DFT results

tetradymite-type Sb2Te2Se (space group R-3m) by PBE+D3 → average volume per atom 29.8 Å^3/atom [observed: volume 30.32 Å³/atom (302 K, diffraction)]
GdRh2 (space group Fd-3m) by PBE+D3 → formation energy from the elements -0.73 eV per atom [observed: formation enthalpy -0.678 eV per atom (give or take 0.017, by direct synthesis calorimetry)]
sodium ditungstate (space group Cmce) by B3LYP → a 7.258 Å, b 12.055 Å, unit-cell edge length c 15.061 Å [observed: a = 7.216, b = 11.899, c = 14.716 Å (diffraction, on the paper's own axes)]
CuAl2-type iron digermanide by DFT-PBEsol → formation energy from the elements -0.15 eV per atom
Cs2Sb (space group Pnma) by DFT-PBE (remark: it relaxed far from the starting structure) → average volume per atom 51.1 Å^3/atom [observed: volume 46.27 Å³/atom (diffraction)]
yttrium aluminum garnet (YAG) by DFT-PBEsol → highest Γ phonon frequency (with NAC) 847 1/cm
strontianite (strontium carbonate) (space group Pnma) by rVV10 → a 6.013 Å, b 5.144 Å, unit-cell edge length c 8.463 Å [observed: a = 5.11 Å (oP20, on the paper's own axes)]
filled skutterudite LaOs4Sb12 by LAK → a 9.509 Å [observed: a = 9.303 Å (filled skutterudite)]
TiBr2 (space group P-3m1) by optB88-vdW → formation energy from the elements -1.15 eV per atom [observed: formation enthalpy -402 kJ/mol (298.15 K)]
BeAl2O4 (space group Pnma) by DFT-r2SCAN → bulk modulus B_0 236 GPa [observed: bulk modulus 240 GPa (chrysoberyl, single crystal, 298 K, adiabatic)]
tetragonal lanthanum oxychloride by DFT-r2SCAN → formation energy from the elements -3.49 eV per atom [observed: formation enthalpy -243.8 kcal/mol (298 K)]
zinc-blende aluminum phosphide by revPBE+D3 → speed of sound for longitudinal waves 7.99 km s⁻¹, speed of sound (shear) 4.40 km s⁻¹, Debye temperature θ_D 534 K [observed: Debye temperature 687 K (300 K)]
Cd2SiO4 (space group Fddd) by BEEF-vdW → a 6.118 Å, b 10.029 Å, unit-cell edge length c 12.010 Å [observed: a = 6.011 Å (single crystal, single-crystal X-ray diffraction, on the paper's own axes)]
barite-type potassium perchlorate by DFT-PBEsol → formation energy from the elements -0.76 eV per atom [observed: formation enthalpy -433 kJ/mol, or -0.748 eV/atom (298 K)]
In4Te3 (space group Pnnm), on the r2SCAN+rVV10 structure by B3LYP → calculated band gap 0.83 eV [observed: band gap 0.48 eV (In4Se3 type, orthorhombic, direct)]
Ti2GeC MAX phase (space group P63/mmc) by PBE0 → elastic constant C33 328 GPa, elastic constant C44 136 GPa, elastic constant C66 114 GPa
Co2TiGa (space group Fm-3m) by vdW-DF3-opt2 → magnetic moment 0.25 μB per atom [observed: saturation moment per atom 0.2 μB (L2_1)]
ytterbium arsenide (space group Fm-3m) by vdW-DF-cx → elastic constant C33 168 GPa, elastic constant C44 17.7 GPa, elastic constant C66 17.7 GPa [observed: C44 47 GPa (NaCl structure, single crystal, Brillouin scattering)]
rhombohedral Sb2Te3 (space group R-3m) by r²SCANh → orientation-averaged shear modulus G 12.9 GPa, E_iso 32.2 GPa, aggregate Poisson's ratio 0.251, elastic constant C11 70.5 GPa, elastic constant C12 18.6 GPa, elastic constant C13 10.3 GPa [observed: shear modulus 18 GPa (polycrystal, 300 K, resonant ultrasound), Young's modulus 45 GPa (polycrystal, 300 K, resonant ultrasound)]
zinc-blende CdTe (space group F-43m) by DFT-PBEsol (remark: without LO-TO splitting) → highest Γ-point phonon frequency 141 1/cm [observed: highest zone-centre phonon 141 cm⁻¹ (Raman scattering)]
Na2ZnGe2S6 (space group Cc) by r²SCAN+D4 → calculated minimum direct band gap 2.80 eV [observed: band gap 3.25 eV]
NaCl-type calcium selenide by LAK → zone-center TO phonon frequency 176 1/cm [observed: zone-centre TO phonon 168 cm⁻¹]
eta-TiNi3 (space group P63/mmc) by DFT-PBE → a 5.109 Å, unit-cell edge length c 8.332 Å [observed: a = 5.109, c = 8.299 Å (η (hexagonal))]
BiTeI (space group P3m1), on the r2SCAN+rVV10 structure by G0W0@r²SCAN, plus r²SCAN's shift by spin-orbit coupling → calculated minimum direct band gap 0.75 eV [observed: BiTeI (P-3m1): band gap 0.38 eV]
NaB15 (space group Imma) by DFT-PBE → a 5.845 Å, b 10.296 Å, unit-cell edge length c 8.413 Å [observed: a = 5.847, b = 10.298, c = 8.415 Å (diffraction, on the paper's own axes)]
hexagonal PtPb by revPBE → a 4.419 Å, unit-cell edge length c 5.583 Å [observed: a = 4.26 Å (NiAs type)]
full-Heusler Co2FeGa by r²SCAN+rVV10 → a 5.653 Å [observed: a = 5.737 Å (298 K)]
B20 manganese monosilicide (space group P213) by MS2 → magnetic moment 0.50 μB per atom [observed: saturation moment per atom 0.2 μB (below Curie temperature)]
halite (sodium chloride), r2SCAN-optimized structure by DFT-HSE06 (remark: on the structure from r²SCAN) → optical permittivity ε_opt 2.40 [observed: electronic permittivity 2.35]
rutile iron(II) fluoride (space group P42/mnm) by LAK → a 4.667 Å, unit-cell edge length c 3.376 Å [observed: a = 4.67, c = 3.3 Å (rutile type)]
RTA (rubidium titanyl arsenate) by r²SCAN+D4 → static k value 19.3
jalpaite Ag3CuS2 by OFR2 → a 8.379 Å, unit-cell edge length c 12.080 Å [observed: a = 8.671, c = 11.757 Å (jalpaite, 298 K)]